crystal	symmetry	system	method	remark	result	measured
cubic Ge	Pm-3n	-	r2SCAN	doubtful: the k-mesh, or the interpolation on it, may be too coarse	DOS near EF (about ±0.2 eV) 0.461 states/eV per atom	-
monoclinic CrBi4Te7	C2/m	+1.6% (010) biaxial strain	PBEsol	-	a-axis lattice constant 14.25 angstrom; lattice parameter b 4.260 angstrom; cell length c 13.27 angstrom; calculated density 7.587 g/cc; ⟨dNN⟩ 2.938 angstrom; min. Te–1NN distance 2.716 angstrom	-
anticotunnite Li2O	-	-3% (100) biaxial strain	HSE06	-	a-axis lattice constant 5.102 angstrom; lattice parameter b 2.993 angstrom; cell length c 5.640 angstrom; calculated density 2.305 g/cc; ⟨dNN⟩ 1.903 angstrom; min. Li–1NN distance 1.881 angstrom	unstrained Li2O (Fm-3m): density = 2 g/cm³ (293 K)
Hf2MoC2N	Imm2	-	r2SCAN+SOC	-	formation enthalpy -1.00 eV per atom	-
tetragonal AgCdSeF	P4/nmm	-	PBEsol	-	formation enthalpy -0.88 eV per atom	-
WIrCo2	Cmcm	-	PET-OMat-S (machine-learned potential)	-	shear modulus (VRH average) 147.1 GPa; E_Hill 374.4 GPa; Poisson's ratio (Voigt–Reuss–Hill average) 0.273; longitudinal wave velocity of the polycrystalline aggregate 5.397 km s⁻¹; vt (polycrystal) 3.018 km s⁻¹; elastic Debye temperature θD 428.8 K	-
trigonal CsLiZrF6	P-31c	-	r2SCAN	-	formation enthalpy -3.69 eV per atom	-
Co2Ni3PtGe6	Pm	-	r2SCAN	-	DOS near EF (about ±0.4 eV) 0.324 states/eV per atom	-
B2 HfRu	-	uniaxial ε_[111] = +3%, ε⊥ = 0	PBEsol	-	DOS near EF (about ±0.2 eV) 0.237 states/eV per atom; ⟨vF⟩ 6.754 10⁵ m/s; E_strain 13.70 meV per atom; axial stress under uniaxial loading (tensile positive) 8.754 GPa	-
Mg2Cd3AuCu2	C222	-	SevenNet-l3i5 (machine-learned potential)	-	shear modulus (VRH average) 11.35 GPa; E_Hill 32.46 GPa; Poisson's ratio (Voigt–Reuss–Hill average) 0.430; longitudinal wave velocity of the polycrystalline aggregate 3.336 km s⁻¹; vt (polycrystal) 1.172 km s⁻¹; elastic Debye temperature θD 151.8 K	-
monoclinic Mg2Y2Rh4SnSi3	C2/m	P-1 atomic arrangement with 46% mixed pairs	r2SCAN	-	DOS near EF (about ±0.4 eV) 0.426 states/eV per atom; energy per atom referenced to the Cm atomic arrangement -6.164 meV per atom	-
tetragonal CuIn2BiSe2	I-4m2	-	HSE06	-	atomic volume 29.0 Å^3/atom	-
rhombohedral CdS	R3m	+3% uniaxial strain parallel to [1-100]	r2SCAN+rVV10	-	calculated direct band gap 1.452 eV	unstrained CdS (P63mc): band gap = 2.42 eV
β-tridymite SiO2	-	-	BLYP	-	calculated energy gap 5.48 eV	SiO2 (quartz, P3121): band gap = 9.0 eV (approximate)
Ag3TeS3F	R3m	-	sX-LDA	-	calculated energy gap 2.22 eV	-
cubic CrAl	Fd-3m	+1.5% (110) biaxial strain	HSE06	-	calculated energy gap 0.62 eV	-
La2Y4Li5Ag	I4/mmm	-	r2SCAN	-	DOS near EF (about ±0.4 eV) 1.049 states/eV per atom	-
monoclinic MgCd2Te3	C2	-	PBEsol	-	calculated energy gap 0.62 eV	-
hexagonal Ta4SnC2As	P-6m2	-	PBEsol	-	atomic volume 14.7 Å^3/atom	-
tetragonal Y4Rh2Co2BC	I4/mmm	-1% uniaxial strain parallel to [001]	PBEsol	-	DOS near EF (about ±0.2 eV) 0.803 states/eV per atom; DOS spin polarization near EF -6.02 %; maximum local spin moment 0.174 μB; E_strain 1.723 meV per atom; axial stress under uniaxial loading (tensile positive) -2.931 GPa	-
monoclinic Mn5Fe	Cm	-0.8% (100) biaxial strain	r2SCAN	-	atomic volume 10.2 Å^3/atom	-
CS2	Cmce	at 2 GPa	PET-OMat-S+D3(BJ) (machine-learned potential)	-	atomic volume 21.4 Å^3/atom	-
monoclinic YAsO4	P2_1/c	-	SevenNet-l3i5 (machine-learned potential)	without LO-TO splitting	highest-frequency Γ mode without LO–TO splitting 765 cm-1	YAsO4 (I41/amd): highest zone-centre phonon = 896 cm⁻¹ (Raman)
orthorhombic Ba4AsBr5	Immm	-	MACE-MPA-0 (machine-learned potential)	-	formation enthalpy -2.08 eV per atom	-
triclinic C46H44N6Se2	P-1	-	r2SCAN+D3(BJ)	-	atomic volume 9.7 Å^3/atom	-
tetragonal Mg6SnSiO2	P4/mmm	-	PBEsol	-	DOS near EF (about ±0.2 eV) 0.098 states/eV per atom; shear modulus (VRH average) 53.53 GPa; E_Hill 131.3 GPa; C11 150.5 GPa; C12 34.01 GPa; C13 51.58 GPa	-
triclinic C10H12N2O8Te2	P-1	-	r2SCAN+D3(BJ)	-	atomic volume 10.7 Å^3/atom	-
tetragonal La6Sn3O2	I4/mmm	-	r2SCAN	-	a-axis lattice constant 4.920 angstrom; cell length c 26.54 angstrom; calculated density 6.314 g/cc; ⟨dNN⟩ 2.723 angstrom; min. La–1NN distance 2.450 angstrom; first-shell La bond distance (max.) 2.522 angstrom	-
monoclinic Ba2Pd2Ag	C2/c	-	MACE-MPA-0 (machine-learned potential)	-	shear modulus (VRH average) 15.51 GPa; E_Hill 41.28 GPa; Poisson's ratio (Voigt–Reuss–Hill average) 0.331; longitudinal wave velocity of the polycrystalline aggregate 2.939 km s⁻¹; vt (polycrystal) 1.478 km s⁻¹; elastic Debye temperature θD 162.8 K	-
tetragonal Zr6TiV3Ag2	I4mm	-	PBEsol+DMFT	-	long-time d-shell moment in the paramagnet (maximum over sites) 1.203 μB; largest unscreened (instantaneous) d-shell local moment 2.225 μB; m*/m_band 1.666	-
hexagonal LuScH2Br4	P-62m	-	MS0	doubtful: it includes the strain energy of another functional's geometry	energy per atom referenced to the P-6m2 atomic arrangement -0.910 meV per atom	-
hexagonal Mn3Si	P6_3/mmc	-	r2SCAN	not the ground state	net magnetic moment μ 2.41 μB per atom	-